{"compound": "tetragonal CsNi2Ge2", "space_group": "I4/mmm", "method": "r2SCAN meta-GGA", "density [g/cm³]": 5.72, "cohesive energy [eV/atom]": 3.71, "states at Fermi level [per eV per atom]": 0.53}
{"compound": "cubic TiV2O7", "space_group": "Pa-3", "method": "r²SCAN+U", "density [g/cm³]": 2.76}
{"compound": "cubic Pd13Te3", "space_group": "Fd-3m", "observed": "volume 15.88 Å³/atom (diffraction)", "method": "r2SCAN meta-GGA", "volume [Å³ per atom]": 16.3}
{"compound": "triclinic TaTe2Cl6", "space_group": "P-1", "system": "(111) facet", "method": "r²SCAN+rVV10", "surface energy [J/m²]": 0.15}
{"compound": "tetragonal CaSiO3 perovskite", "space_group": "I4/mcm", "observed": "CaSiO3 (P-1): volume 12.18 Å³/atom (diffraction)", "method": "r2SCAN meta-GGA", "volume [Å³ per atom]": 9.1}
{"compound": "cubic Nb9O", "space_group": "Im-3m", "system": "(110) facet", "method": "r2SCAN meta-GGA", "surface energy [J/m²]": 2.12}
{"compound": "tetragonal Cs4Li3TaAs4", "space_group": "I-42m", "system": "(001) facet", "method": "r²SCAN+rVV10", "semilocal ionisation energy [eV]": 1.35, "semilocal electron affinity [eV]": -0.08}
{"compound": "Dy3CdO2(BH4)2Br3F2", "space_group": "P3", "method": "r²SCAN+rVV10, averaged at 300 K", "mean hole mass [mₑ]": 1.87}
{"compound": "orthorhombic SbO(AsO4)", "space_group": "Pnma", "method": "r²SCAN+rVV10", "density [g/cm³]": 5.07, "energy above competing phases [meV/atom]": 19, "cohesive energy [eV/atom]": 4.29}
{"compound": "monoclinic RbTa3O7(O2)", "space_group": "C2/m", "method": "HSE06 hybrid DFT", "volume [Å³ per atom]": 14.8}
{"compound": "monoclinic Sr7Nb2O12", "space_group": "P2/c", "system": "(010) facet", "method": "r2SCAN meta-GGA", "remark": "on (010)", "barrier to splitting gaseous H2 in r2SCAN [eV]": 0}
{"compound": "ZrAs2O5", "space_group": "P-1", "method": "HSE06 hybrid DFT", "theoretical band gap [eV]": 4.53}
{"compound": "rhombohedral Ni6V2O9", "space_group": "R-3", "method": "r²SCAN+U", "magnetic moment [μB per atom]": 0.00}
{"compound": "rhombohedral KSrCaNF2", "space_group": "R3m", "system": "(11-20) facet", "method": "r2SCAN meta-GGA", "surface energy [J/m²]": 0.74}
{"compound": "triclinic Ag4AuRu3(SO4)8", "space_group": "P-1", "method": "r2SCAN meta-GGA", "theoretical band gap [eV]": 0.00}
{"compound": "Ni2In2Ge", "space_group": "P-3m1", "method": "r2SCAN meta-GGA", "theoretical band gap [eV]": 0.00}